DFT results

ordered CdPbSe0.5Te1.5 (Amm2) by SOGGA → energy of formation -0.19 eV/atom
As2CuU (P4/nmm), +1.5% (001) biaxial strain by DFT-r2SCAN → volume 19.3 Å³/atom
CoRh (R-3m) by DFT-PBEsol → net moment 1.05 μB/atom
Cl6MoTl (Fm-3m) by WC → energy of formation -0.91 eV/atom
MgTaCu4 (F-43m) by DFT-HSE06 → computed band gap 0.00 eV
NiSi3V (P2/m) by DFT-PBEsol → energy of formation -0.18 eV/atom
Au4Bi4Sr (I4/m) by DFT (LDA) → volume 25.8 Å³/atom
Al6As5P (R3), at the lattice parameters of Ga6PAs5 by DFT-r2SCAN → median energy of the optical transitions 4.973 eV
Cs2Tl2NiPdSe4 (Pmm2) by DFT-HSE06 → computed smallest direct gap 1.289 eV
C8H18N2Se4 (C2/m) by SevenNet-0+D3(BJ) (machine-learned potential) (remark: doubtful: it relaxed to a cell whose proportions differ from the given one's by over 8%) → energy of formation -0.16 eV/atom
SbSc (P63/mmc) by DFT-r2SCAN → volume 26.1 Å³/atom; vs experimental value: SbSc (Fm-3m): volume 24.87 Å³/atom (diffraction)
BiMg2P2Pb2SbSr2 (Cm), at the lattice parameters of Sr2Ca2Mg2P2BiSb by HSE12 → computed smallest direct gap 1.255 eV
BaO6SnTi2 (Cm) by DFT-PBEsol (remark: doubtful: it relaxed to a cell whose proportions differ from the given one's by over 8%) → computed band gap 1.62 eV
In5N4P (I-4m2) by DFT-HSE06 → computed band gap 0.00 eV
Bi2CdGe (I-42d) by DFT-PBEsol → density of states within about 0.2 eV of the Fermi level 0.119 states/eV per atom
Au2Ru3Sc6 (Immm) by r2SCAN+SOC → energy of formation -0.65 eV/atom
Nb7Sn (I4/mmm), +1.2% (110) biaxial strain by DFT-HSE06 → computed band gap 0.00 eV
GaSe (I4/mmm) by DFT-PBEsol → energy of formation -0.40 eV/atom; vs experimental value: GaSe (phase not stated): formation enthalpy -146.4 kJ/mol (298 K)
CuIrMnTi (P42/mmc) by DFT-r2SCAN (remark: doubtful) → transverse speed of sound in a polycrystal 2.678 km/s, elastic Debye temperature 372.1 K
perovskite O3SrV, applied [110]–[001] shear of +4.5% by revTPSS (remark: doubtful: the k-mesh, or the interpolation on it, may be too coarse) → spin polarisation near the Fermi level 20.13 %, largest spin moment on one atom 0.353 μB
BaN2Y2 (I4/mmm) by DFT-r2SCAN → volume 22.6 Å³/atom
O5TaV (Pmc21), +4.5% (001) biaxial strain by LAK (remark: doubtful) → hole mass (harmonic mean over directions) 5.140 m_e
Hf5N4 (I4/m), -1.2% biaxial strain in the (110) plane by DFT-PBEsol → energy relative to the unstrained cell 5.740 meV/atom, mean in-plane stress, positive in tension -6.169 GPa
C2SiTi (P63mc) by DFT-HSE06 → computed band gap 1.87 eV